r2SCAN meta-GGA run on Nb2MoRu (space group Fm-3m, No. 225) finished: electronic DOS in a window of about ±0.2 eV centered on the Fermi energy = 0.454 states/eV per atom, average vF = 4.057 10⁵ m/s, ħω_p (directional average) = 4.760 eV, bulk resistivity × MFP, directional mean = 14.04 10⁻¹⁶ Ω m²
HSE06 hybrid DFT run on K2BaMo2O8 (space group R-3m, No. 166), +2% uniaxial strain along [1-100] finished: calculated direct band gap = 6.124 eV
M06-SX run on YPb2BiO6 (space group C2/m, No. 12) finished: calculated band gap = 3.17 eV
EAM (force field) run on NiAg5 (space group Cmmm, No. 65), +1.5% biaxial strain in the (001) plane, other dimensions held finished: lowest zone-center optical phonon frequency (negative if imaginary) = 84.09 cm⁻¹
GGA-PBEsol run on TaNbCo3Cu (space group R3m, No. 160), +3% biaxial strain in the (0001) plane finished: volume per atom = 12.9 A^3/atom
GGA-PBEsol run on ScPd2Ag (space group P4/mmm) finished: bulk modulus K = 152 GPa
EAM (force field) run on Ti2AgCuAl2 (space group P-6m2, No. 187) (remark: doubtful: it relaxed to a cell whose proportions differ from the given one's by over 8%) finished: C44 = 10.78 GPa, Poisson's ratio (Voigt–Reuss–Hill average) = 0.389, aggregate compressional wave velocity VP = 4.694 km s⁻¹, transverse elastic wave velocity in the polycrystal = 2.005 km s⁻¹, Debye temperature from elastic constants = 261.7 K
HSE06 hybrid DFT run on EuMgZnAl (space group F-43m, No. 216), at 1.5 GPa finished: lowest zone-center optical phonon frequency (negative if imaginary) = 116.0 cm⁻¹
optB88-vdW run on V4C2PS (space group P-6m2) finished: electronic DOS in a window of about ±0.2 eV centered on the Fermi energy = 0.589 states/eV per atom
PET-MAD-S 1.6+D3(BJ) (machine-learned potential) run on AlAsO4 (space group Cmmm, No. 65) finished: bulk modulus K = 234 GPa; vs experiment: AlAsO4 (low-quartz type, P3121): bulk modulus 36 GPa (single crystal, single-crystal X-ray diffraction in diamond-anvil cell)
GGA-PBEsol run on PtSiS (space group Pca21, No. 29) finished: bulk modulus K = 165 GPa
GGA-PBEsol run on Y4Zr4Pb3Sb (space group I4mm, No. 107) finished: volume per atom = 25.6 A^3/atom
evGW@r2SCAN run on CdS (space group P42/mnm) finished: calculated direct band gap = 2.651 eV; vs experiment: CdS (P63mc): band gap 2.5 eV
HSE06 hybrid DFT run on Cs3AsO4 (space group P63, No. 173) finished: calculated band gap = 3.81 eV
HSE06 hybrid DFT run on NaZrO3 (space group C2/m) finished: maximum zone-centre vibrational frequency of the computational cell = 1019 cm⁻¹
PBEsol+DMFT run on HfVCN (space group P-6m2, No. 187), on the lattice of HfNbCN finished: calculated band gap = 0.00 eV